Computed values

| Formula | Space group | System | Method | Remark | Result | expt. |
|---|---|---|---|---|---|---|
| Al₂O₆PbZr | R3 | R3 order with 54% unlike pairs | PBEsol | - | total energy minus that of the R3 configuration in which 100% of pairs are unlike 17.55 meV atom⁻¹ | - |
| Al₃As₄In₃Sb₂ | P3m1 | - | r2SCANh | - | absorption edge at α = 10 μm⁻¹ 2.528 eV; R(589 nm) 31.68 %; refractive index at 589 nm 3.556; k at 589 nm 0.251; refractive index at 193 nm 1.384; k at 193 nm 2.647 | - |
| β′-RuTa | - | +1.5% uniaxial strain along [001] | SCAN | - | atomic volume 15.5 Å^3/atom | unstrained RuTa (P4/mmm): volume = 15.79 Å³/atom (diffraction) |
| AgAuInNi | I-4m2 | at 6 GPa | LDA | - | calculated band gap 0.00 eV | - |
| MoNi₄ | R-3m | - | MACE-MPA-0 (machine-learned potential) | without LO-TO splitting | highest phonon wavenumber at q = 0 (without LO–TO splitting) 252 1/cm | - |
| LaRhP | P63/mmc | - | vdW-DF3-opt2 | - | calculated band gap 0.00 eV | LaRhP (phase not stated): band gap = 0 eV (a metal, no gap) |
| AlGaIn₂P₄ | R3m | +1.6% biaxial strain in the (0001) plane | PBEsol | - | electron effective mass 0.11 mₑ | - |
| NaBrF2 | R-3m | at 10 GPa | r2SCAN | doubtful | direction-averaged hole mass m_h (harmonic mean) 0.876 mₑ | - |
| Ga₂SeTe | P6₃mc | +1.6% biaxial strain in the (0001) plane | rev-vdW-DF2 | - | frequency of the lowest Γ-point optical mode (negative values denote imaginary frequencies) 22.20 1/cm | - |
| CrPt₅ | Pm | - | r2SCAN | - | electronic DOS in a window of about ±0.4 eV centered on the Fermi energy 1.145 states/eV per atom; max. atomic spin moment m_s 3.125 Bohr magnetons | - |
| AlGaInSb₃ | Cm | - | HSE06 | - | enthalpy of formation -0.25 eV/atom | - |
| Al₃PtTi₂ | P6₃/mmc | - | HSE06 | doubtful | net spin moment 0.39 μB per atom | - |
| Ga₆MoNb | P4/mmm | - | HSE06 | - | enthalpy of formation -0.26 eV/atom | - |
| FeNi₄PdSb | P4/mmm | - | MACE-MPA-0 (machine-learned potential) | - | atomic volume 14.1 Å^3/atom | - |
| PtRh3Al | Imm2 | - | HISS | - | atomic volume 13.8 Å^3/atom | - |
| AgGaS₂ | P3m1 | +1.5% uniaxial strain along [11-20] | LDA | - | E_strained − E_unstrained 0.950 meV atom⁻¹; uniaxial normal stress (compression negative) 1.104 GPa | - |